First-principles data

We ran rVV10 on H2Mg2O3 in P-3m1 and found that its lowest optical-branch frequency at the BZ center (negative for an imaginary mode) is 139.4 cm-1.
When triclinic BeAg2GeTe3Se in P1 (+3% biaxial strain in the (001) plane) is calculated with DFT (LDA), the energy relative to the unstrained structure is 8.120 meV atom⁻¹ and the average in-plane stress (σ_xx + σ_yy)/2 (tensile > 0) is 1.699 GPa.
We ran DFT-HSE06 on tetragonal AgCuSn in I4mm and found that its theoretical band-gap energy is 0.0 eV.
When orthorhombic CuNb5 in Cmmm is calculated with PET-OMat-S (machine-learned potential), the atomic volume is 17 Å^3/atom.
When tetragonal Ga2Te5 in I4/m is calculated with DFT-HSE06 (remark: without LO-TO splitting), the highest optical phonon frequency at Γ is 237 cm-1.
When rhombohedral SrGa3 in R-3m is calculated with PET-OMat-S (machine-learned potential) (remark: without LO-TO splitting), the highest optical phonon frequency at Γ is 168 cm-1.
We ran r2SCAN+SOC on Al5P3NSb in R3m and found that its density of states within about 0.2 eV of the Fermi energy is 0.090 states/eV per atom.
Experimentally, TaGe2 (P6222) at ambient pressure has a volume of 15.79 Å³/atom (diffraction). When CrSi2-type TaGe2 (at 10 GPa) is calculated with LAK, the atomic volume is 16 Å^3/atom.
We ran SCAN+rVV10 on tetragonal RbKMgH4 in I4mm (remark: doubtful) and found that its reciprocal of the direction-averaged inverse hole effective mass is 1.513 m_0.
We ran HISS on rhombohedral Ba2LaRuO6 in R-3 (+0.75% biaxial strain in the (0001) plane) (remark: not the ground state) and found that its magnetization M is 0.3 μB per atom.
We ran DFT-PBEsol on Au2HgGeS2Te2 in C2 (remark: doubtful) and found that its mean high-frequency relative permittivity is 11.53 and its long-wavelength refractive index n_∞ averaged over polarisation directions is 3.396.
When orthorhombic Ru2NiPtO8 in Immm (on the lattice of Ru2PdPtO8) is calculated with DFT-PBEsol, the spin polarisation near the Fermi level is 14.76 %.
When Hg4SSeTe2 in Amm2 is calculated with PET-OMat-S (machine-learned potential), the arithmetic mean of the Voigt and Reuss shear moduli is 12.87 GPa, the Hill Young's modulus E_H is 34.72 GPa, the Voigt-Reuss-Hill Poisson ratio ν_VRH is 0.349, the longitudinal acoustic velocity (polycrystalline average) is 2.738 km/s, the polycrystalline shear wave velocity is 1.319 km/s and the Debye temperature from elastic wave velocities is 137.9 K.
We ran DFT-r2SCAN on monoclinic SnSiGe2 in Pm (+2% uniaxial strain along [010], other dimensions held) and found that its density of states within about 0.2 eV of the Fermi energy is 0.025 states/eV per atom, its energy relative to the unstrained structure is 3.922 meV atom⁻¹ and its uniaxial stress (tension positive) is 2.439 GPa.
We ran DFT-r2SCAN on CsMg2Cd2P3 in P4mm and found that its lowest optical-branch frequency at the BZ center (negative for an imaginary mode) is 40.10 cm-1, its κ_l,avg (300 K) is 1.554 W/m-K, its in-plane (⊥ c) lattice thermal conductivity at room temperature is 2.051 W/m-K, its c-axis lattice thermal conductivity at room temperature is 0.560 W/m-K and its average lattice thermal conductivity of the isotopically pure crystal at room temperature is 1.575 W/m-K.
We ran DFT-HSE06 on rhombohedral InAl5P6 in R3 and found that its theoretical band-gap energy is 2.6 eV.